Calculated properties

formula, space group, system, lab value, functional, remark, result
Co4Mn3, R-3m, "-3% (0001) biaxial strain, out-of-plane dimension fixed", -, DFT (LDA), -, average nearest-neighbor distance 2.321 Å; minimum first-shell distance around Co 2.321 Å; longest Co–X distance (X = first-shell neighbor) 2.405 Å
TiZr2HfO8, Pmm2, under an applied pressure of 5 GPa, -, DFT (LDA), -, a-axis lattice constant 3.474 Å; lattice parameter b 6.947 Å; cell length c 5.037 Å; density 7.334 g/cm³; average nearest-neighbor distance 1.983 Å; minimum first-shell distance around Zr 1.981 Å
VCo3PO8, C2/m, -, -, PBE+U, -, a-axis lattice constant 11.47 Å; lattice parameter b 6.018 Å; cell length c 8.193 Å; β angle of the conventional unit cell 90.40 deg
ordered Cd0.75Hg0.25Se, R-3m, -, -, DFT-PBEsol, -, heat of formation -0.37 eV/atom
InGaAlP3, Cm, -, -, DFT-r2SCAN, -, minimum first-shell distance around P 2.360 Å; longest P–X distance (X = first-shell neighbor) 2.556 Å
TiGeO4, P-421m, -2.25% biaxial strain in the (001) plane, -, CHGNet 0.3.0+D3(BJ) (machine-learned potential), -, atomic volume 9.8 A^3/atom
AlInPAs, Pmm2, -, -, GFN1-xTB (tight binding), -, atomic volume 24.3 A^3/atom
CaCu5-type lanthanum pentanickel, -, -, -, DFT (LDA), -, D(E) averaged from about 0.2 eV below to about 0.2 eV above EF 1.002 states/eV per atom; degree of spin polarisation around EF -22.91 %; maximum local spin moment 0.283 μB
cubic calcium fluoride, -, (001)-plane biaxial strain: +1%, "unstrained CaF2 (fluorite, Fm-3m): highest zone-centre phonon 323 cm⁻¹ (single crystal, 300 K, Raman spectroscopy)", SevenNet-0+D3(BJ) (machine-learned potential), without LO-TO splitting, maximum zone-center phonon frequency (no LO-TO splitting) 305 cm-1
WN, P63mc, -2.4% biaxial strain in the (0001) plane, -, DFT-PBEsol, -, lattice strain Δd/d0 of the (0001) planes 1.724 %
strontium copper tungstate (Sr2CuWO6), Fm-3m, -, -, DFT-r2SCAN, -, heat of formation -2.50 eV/atom
KCsNO8I, I-4m2, -, -, LAK, "doubtful: the average over energy may be far from the value at the Fermi level itself, and can even change the other way", D(E) averaged from about 0.4 eV below to about 0.4 eV above EF 0.638 states/eV per atom